## Co4B3 in C2/c, No. 15
r²SCAN results
mean atomic volume: 8.2 Å^3/atom

## PdAu6 in R-3m, No. 166
GGA-PBEsol results
mean atomic volume: 16.7 Å^3/atom

## C6H8N4 in Pna21
r²SCAN results
mean atomic volume: 8.6 Å^3/atom
experimental value: volume 8.45 Å³/atom (100 K, diffraction)

## pyrochlore Bi2Sn2O7 in Fd-3m
HSE06+D3 results
mean atomic volume: 13.2 Å^3/atom

## BaSr2V2O8 in R-3m, No. 166
r²SCAN results
mean atomic volume: 14.5 Å^3/atom

## Tl2SnO3 in Pnma, No. 62
r²SCAN results
mean atomic volume: 21.9 Å^3/atom

## CaPd3Ga2 in P6/mmm, No. 191
r²SCAN results
mean atomic volume: 17.8 Å^3/atom

## Zn2GeSiP4 in I-4, No. 82
r²SCAN results
mean atomic volume: 19.4 Å^3/atom